When La3Mn3Sb4 (Fdd2) is calculated with PBE, the unit-cell edge length a is 14.24 Å, the lattice constant b is 14.29 Å and the unit-cell edge length c is 10.02 Å.
We ran PBE+U on Ag2CoF7Mg (Ima2) and found that its unit-cell edge length a is 10.47 Å, its lattice constant b is 7.654 Å and its unit-cell edge length c is 7.374 Å.
When ordered LaAl1.5In0.5 (Pmm2) is calculated with PBEsol, the unit-cell edge length a is 3.823 Å, the lattice constant b is 4.691 Å, the unit-cell edge length c is 8.145 Å, the density is 5.382 g/cm³, the average nearest-neighbor distance is 2.876 Å and the shortest bond length from In to its first coordination sphere is 2.742 Å.
We ran PBE on O3PbTi (I4/mcm) (at 8 GPa) and found that its unit-cell edge length a is 5.524 Å, its unit-cell edge length c is 7.849 Å, its density is 8.403 g/cm³, its average nearest-neighbor distance is 2.101 Å, its shortest bond length from O to its first coordination sphere is 1.959 Å and its longest O bond length in the first coordination shell is 1.962 Å. Experimentally, O3PbTi (macedonite, tetragonal perovskite, P4mm) at ambient pressure has a density of 7.82 g/cm³.
We ran PBEsol on CMnNa3O7P (P21/m) (-2% uniaxial strain along [001]) and found that its unit-cell edge length a is 5.189 Å, its lattice constant b is 6.762 Å, its unit-cell edge length c is 8.792 Å, its density is 3.002 g/cm³, its average nearest-neighbor distance is 1.683 Å and its shortest bond length from P to its first coordination sphere is 1.546 Å. Measurements on CMnNa3O7P (P21/m) find a = 8.986, b = 6.736, c = 5.16 Å (300 K, powder X-ray diffraction, on the paper's own axes). Measurements on unstrained CMnNa3O7P (sidorenkite, P21/m) find a density of 2.9 g/cm³.
We ran PBE on Cr13CoP6 (P3m1) and found that its unit-cell edge length a is 7.220 Å and its unit-cell edge length c is 5.143 Å.
We ran PBE on ordered Zr0.5Ti0.5CrFe (Amm2) (-3% biaxial strain in the (010) plane) and found that its unit-cell edge length a is 7.898 Å, its lattice constant b is 5.048 Å, its unit-cell edge length c is 8.043 Å, its density is 7.348 g/cm³, its average nearest-neighbor distance is 2.457 Å and its shortest bond length from Cr to its first coordination sphere is 2.287 Å.
We ran PBEsol on baddeleyite-type O2Ti (P21/c) (-1.6% biaxial strain in the (001) plane) and found that its unit-cell edge length a is 4.707 Å, its lattice constant b is 4.789 Å, its unit-cell edge length c is 5.058 Å, its density is 4.714 g/cm³, its average nearest-neighbor distance is 1.893 Å and its shortest bond length from O to its first coordination sphere is 1.849 Å. As measured, unstrained O2Ti (akaogiite, P21/c) has a density of 4.72 g/cm³.
We ran PBE on ordered In0.5Al0.5As0.875Sb0.125 (Pm) (+0.5% biaxial strain in the (001) plane) and found that its unit-cell edge length a is 8.547 Å, its lattice constant b is 4.278 Å, its unit-cell edge length c is 11.94 Å, its density is 4.614 g/cm³, its average nearest-neighbor distance is 2.551 Å and its shortest bond length from In to its first coordination sphere is 2.645 Å.
When M'-O4TaY is calculated with PBEsol, the unit-cell edge length a is 5.105 Å, the lattice constant b is 5.422 Å, the unit-cell edge length c is 5.287 Å, the density is 7.630 g/cm³, the average nearest-neighbor distance is 1.978 Å and the angle β between the conventional lattice vectors a and c is 96.73 °. As measured, it has a = 5.11, c = 5.292 Å (XRD, on the paper's own axes). As measured, O4TaY (M' monoclinic, P2/c) has a density of 7.55 g/cm³ (lightly doped phosphor).
We ran PBEsol on GaInO3 (R3c) and found that its unit-cell edge length a is 5.257 Å, its unit-cell edge length c is 13.79 Å, its density is 7.021 g/cm³ and its average nearest-neighbor distance is 1.978 Å.
When As4S4TeSe (Imm2) (-1.5% uniaxial strain along [100]) is calculated with r²SCAN+D3(BJ), the unit-cell edge length a is 6.201 Å, the lattice constant b is 6.380 Å, the unit-cell edge length c is 14.07 Å, the density is 3.785 g/cm³, the average nearest-neighbor distance is 2.327 Å and the shortest bond length from As to its first coordination sphere is 2.258 Å.